EAM (force field) run on AlCu2Ag [P-6m2] finished: B_0 = 105 GPa
GGA-PBE run on ordered Cd0.5Hg0.25Zn0.25S [P3m1] finished: B_0 = 55 GPa
GGA-PBE run on In2GaSb2Bi [Cm] finished: B_0 = 36 GPa
GGA-PBEsol run on Ru3OsSb8 [C2/m] finished: B_0 = 134 GPa
r2SCAN+rVV10 run on rocksalt lead selenide [Fm-3m] finished: B_0 = 56 GPa; vs experiment: bulk modulus = 54 GPa (clausthalite)
GGA-PBE run on ordered AlAs0.5Sb0.5 [R3m] finished: B_0 = 56 GPa
MACE-MPA-0 (machine-learned potential) run on PtPdNi2Ge4 [Pm] finished: B_0 = 124 GPa
PET-OMAD-S (machine-learned potential) run on ordered In0.5Ga0.5P0.5Sb0.5 [P3m1], in the InGaAsSb lattice finished: B_0 = 41 GPa
GGA-PBE run on ScInAl2O6 [P-3m1] finished: B_0 = 188 GPa
GGA-PBE run on NbBaAsO6 [P312] finished: B_0 = 93 GPa
PET-OMat-S (machine-learned potential) run on MoWCo6 [P-6m2] finished: B_0 = 242 GPa
PET-OMat-S (machine-learned potential) run on ordered In0.4Ga0.6N [R3m] finished: B_0 = 140 GPa
GGA-PBEsol run on ordered Sc0.5In0.5N [R-3m] finished: B_0 = 191 GPa
GGA-PBEsol run on aluminum diboride [P6/mmm], in the MgB2 lattice finished: B_0 = 120 GPa; vs experiment: unstrained AlB2 (P6/mmm): bulk modulus = 170 GPa
MACE-MPA-0 (machine-learned potential) run on spinel magnesium ferrite (remark: not the ground state) finished: B_0 = 158 GPa; vs experiment: bulk modulus = 170.5 GPa (spinel, 300 K, powder XRD equation of state)
MACE-MPA-0 (machine-learned potential) run on lanthanum hexaboride [Pm-3m] finished: B_0 = 202 GPa; vs experiment: bulk modulus = 163.2 GPa (single crystal, 300 K, derived from measured elastic constants, sound velocity)
PET-OMat-S (machine-learned potential) run on PtCo6Fe [P4/mmm] finished: B_0 = 140 GPa
AM05 run on rocksalt zirconium carbide finished: B_0 = 237 GPa; vs experiment: bulk modulus = 214.2 GPa (NaCl type (B1), 298 K, sample density 6.118 g/cm3)
r²SCAN run on ReCa2LiO6 [Fm-3m] finished: B_0 = 114 GPa
PET-OMAD-S (machine-learned potential) run on mercuric fluoride [Fm-3m] finished: B_0 = 105 GPa; vs experiment: bulk modulus = 94.4 GPa (powder, high-pressure X-ray diffraction)
GGA-PBEsol run on fcc silver (remark: doubtful) finished: B_0 = 120 GPa; vs experiment: bulk modulus = 101 GPa
SevenNet-0 (machine-learned potential) run on ordered In0.75Ga0.25Sb [P-43m] finished: B_0 = 37 GPa
Tersoff (force field) run on ordered Ge0.9Si0.1 [R3m] finished: B_0 = 78 GPa
GGA-PBEsol run on AgAu3 [Pm-3m], on the lattice of CuAu3 finished: B_0 = 239 GPa
GFN1-xTB (tight binding) run on germanium [P4_32_12] finished: B_0 = 59 GPa; vs experiment: bulk modulus = 76 GPa (Ge-III, st12, pressure derivative fixed at 5, compression)
MACE-MPA-0 (machine-learned potential) run on CuRh4Fe5 [P4/m] finished: B_0 = 185 GPa
SevenNet-l3i5 (machine-learned potential) run on VNbLi2O6 [R3] finished: B_0 = 73 GPa
r²SCAN run on V3ZrN4 [Pm-3m] finished: B_0 = 301 GPa
PET-MAD-S 1.6+D3(BJ) (machine-learned potential) run on Mg2HgSeTe2 [Imm2] finished: B_0 = 41 GPa
SevenNet-l3i5+D3(BJ) (machine-learned potential) run on HgZnSe2 [P63mc] finished: B_0 = 52 GPa
GGA-PBEsol run on Ge3C [P-4m2] finished: B_0 = 106 GPa
Stillinger-Weber (force field) run on ordered Hg0.5Zn0.5S [P3m1] finished: B_0 = 87 GPa